- cubic perovskite BaO3Ru [Pm-3m, cubic]: DFT (r2SCAN) maximum on-site magnetic moment 1.23 μ_B, magnetization 0.39 T, magnitude of the spin polarisation of the Fermi-level density of states 59 %, energy of the lowest non-ferromagnetic order relative to the ferromagnetic state 24 meV per magnetic atom; vs experimental value: saturation moment per atom 0.16 μB (3C cubic perovskite)
- AgCoF6 [P-1]: r2SCAN+U maximum on-site magnetic moment 2.97 μ_B, magnetization 0.00 T, energy of the lowest non-ferromagnetic order relative to the ferromagnetic state -3 meV per magnetic atom
- Ni2Ru [C2/m, monoclinic]: DFT (r2SCAN) maximum on-site magnetic moment 0.61 μ_B, magnetization 0.43 T, magnitude of the spin polarisation of the Fermi-level density of states 31 %, energy of the lowest non-ferromagnetic order relative to the ferromagnetic state 10 meV per magnetic atom
- Al2CoZr6 [P-62m, hexagonal]: DFT (r2SCAN) (remark: the magnetic order is undecided) maximum on-site magnetic moment 0.11 μ_B, magnetization 0.08 T, magnitude of the spin polarisation of the Fermi-level density of states 12 %, energy of the lowest non-ferromagnetic order relative to the ferromagnetic state 2 meV per magnetic atom